| compound | symmetry | system | functional | result | experiment |
|---|---|---|---|---|---|
| gamma-Ca$_{2}$SiO$_{4}$ | Pnma, No. 62 | - | PBEsol | atomic volume 14 Å^3/atom | volume = 14.02 Å³/atom (diffraction) |
| Cs$_{2}$YAgF$_{6}$ | Fm-3m, No. 225 | +3% biaxial strain parallel to (110) | r2SCAN | low-frequency dielectric constant 12 | - |